| compound | symmetry | functional | calculated least direct gap [eV] | expt. |
|---|---|---|---|---|
| Tl3ZnCl5 | I4/mcm, No. 140 | r²SCAN+rVV10 | 3.55 | - |
| eulytite (Bi4Si3O12) | - | HSE06 | 5.40 | optical gap = 4.35 eV (single crystal, transmission cut-off wavelength) |